| Formula | Space group | Functional | Remark | Result | lab value |
|---|---|---|---|---|---|
| XeO2F2 | Fmm2, no. 42 | r2SCAN+D4 | - | magnetic moment per atom 0.00 μ_B/atom | - |
| AgLaSrH6 | I4mm, no. 107 | r2SCANh | - | E_f -0.47 eV per atom | - |
| Lu2BaO4 | Cmcm, no. 63 | PBE | - | density ρ 8.52 g cm⁻³; ΔE vs. competing phases 43 meV atom⁻¹; atomisation energy per atom 6.46 eV per atom | - |
| lead phosphate | C2/m, no. 12 | PBE | - | E_f -1.86 eV per atom | Pb3(PO4)2 (C2/c): formation enthalpy -2594 kJ/mol (298.15 K) |
| HgLiO | R-3m, no. 166 | r²SCAN | - | magnetic moment per atom 0.00 μ_B/atom | - |
| RbBS3 | P2_1/c, no. 14 | r²SCAN | - | E_f -0.84 eV per atom | - |
| WB2PS3 | P-3m1, no. 164 | HSE06 | - | computed lowest direct bandgap 1.90 eV | - |
| Sb2Te2S | R-3m, no. 166 | HSE06 | - | computed lowest direct bandgap 0.46 eV | - |
| double perovskite UMnSr2O6 | - | r2SCAN+U | - | density ρ 6.57 g cm⁻³ | density 6.6 g/cm³ (distorted perovskite, from lattice constant, X-ray) |
| KLiMgCl4 | I-4 | r²SCAN | - | high-frequency dielectric constant ε∞ (r2SCAN) 2.33 | - |
| Y3FeNi2Al3 | P-62m | r²SCAN | - | E_f -0.45 eV per atom | - |
| HgTl2Te4 | I-4, no. 82 | r2SCAN+rVV10 | - | G 13 GPa; modulus of elasticity 33 GPa | - |
| MnW4B5 | Cmcm, no. 63 | r²SCAN | the magnetic order is undecided | magnetic moment per atom 0.00 μ_B/atom | - |
| Na2CsBO3 | Pmmn, no. 59 | HSE06 | - | computed E_gap 5.34 eV | - |
| TiFe3 | Fm-3m | r²SCAN | - | E_f -0.12 eV per atom | - |
| Cd2RhH | P4/mmm, no. 123 | r²SCAN | - | incompressibility 83 GPa | - |
| SmZn2Ga2 | I4/mmm | the Hubbard-I limit (on PBEsol, with multiplets scaled to measurement) | - | E(empty 4f) − EF 1.05 eV; lanthanide valence in the Hubbard-I approximation 3 | - |
| kesterite-type CZTSe | - | HSE06 | - | magnetic moment per atom 0.00 μ_B/atom | - |
| Cs3Tl2Pb | I4/mmm | PBE | - | density ρ 5.26 g cm⁻³; ΔE vs. competing phases 28 meV atom⁻¹; atomisation energy per atom 1.66 eV per atom; electronic density of states at the Fermi level N(EF) 0.45 per eV per atom | - |
| MnBi2O3F3 | P-1, no. 2 | r2SCAN+rVV10 | - | density ρ 7.94 g cm⁻³; ΔE vs. competing phases 70 meV atom⁻¹; atomisation energy per atom 4.32 eV per atom | - |
| Fe5Li3O8 | P1, no. 1 | r2SCAN+U | - | maximum on-site magnetic moment 3.70 μB; magnetization 0.19 T; energy advantage of parallel spin alignment over the best alternative arrangement -169 meV per magnetic atom | - |
| Mg2TiO3(TeO3) | R-3 | r2SCAN+rVV10 | - | G 41 GPa; modulus of elasticity 101 GPa | - |
| BaPa2O6 | P-3m1 | r²SCAN | - | average volume per atom 14.8 Å³/atom | - |
| NiMn2P3O9F3 | P212121 | r2SCAN+rVV10 | - | magnetic moment per atom 0.00 μ_B/atom | - |